HSE12s gives NiCaF<sub>6</sub> (space group R-3) (remark: doubtful) a m<sub>e</sub>* of 4.35 mₑ.
DFT-PBEsol predicts that Nb<sub>2</sub>LiKS<sub>6</sub> (space group R3) has a m<sub>e</sub>* of 1.10 mₑ.
DFT-HSE06 predicts that open-framework silicon (Si24) has a m<sub>e</sub>* of 0.28 mₑ. As measured, Si (Fd-3m) has an electron mass of 0.26 mₑ (a conductivity mass).
r²SCAN+D3(BJ) predicts that C<sub>14</sub>H<sub>12</sub>O<sub>8</sub>S<sub>4</sub> (space group P-1) (-1% uniaxial strain parallel to [001]) (remark: doubtful) has a m<sub>e</sub>* of 3.11 mₑ.
DFT-r2SCAN gives H3GaNF3 (space group Aem2) a m<sub>e</sub>* of 0.54 mₑ.
DFT (LDA) predicts that face-centered cubic argon (6 GPa) has a m<sub>e</sub>* of 0.43 mₑ. When Ar (solid, Fm-3m) at ambient pressure is measured, the electron mass is 0.45 m_e (from Wannier series of CH3I impurity, impurity exciton spectra).
DFT-PBEsol gives barium nickelate (space group P6<sub>3</sub>mc) a m<sub>e</sub>* of 1.32 mₑ.
DFT-HSE06 gives scheelite-type strontium molybdate (space group I4<sub>1</sub>/a) (12 GPa) a m<sub>e</sub>* of 2.63 mₑ.
BLYP predicts that Zn<sub>3</sub>MgSTe<sub>3</sub> (space group Amm2) (-2% uniaxial strain parallel to [100]) (remark: doubtful: the differences between the cells may be largely numerical noise or rounding) has a m<sub>e</sub>* of 0.10 mₑ.
DFT-r2SCAN gives Ag2ZnSiTe4 (space group I-42m) a m<sub>e</sub>* of 0.09 mₑ.
DFT-PBEsol predicts that ZnSrC<sub>2</sub>O<sub>6</sub> (space group R-3) has a m<sub>e</sub>* of 0.96 mₑ.
HSE06+D3 gives trifluorophosphine (space group Ama2) ((100) biaxial strain, ε = -0.75%) a m<sub>e</sub>* of 1.75 mₑ.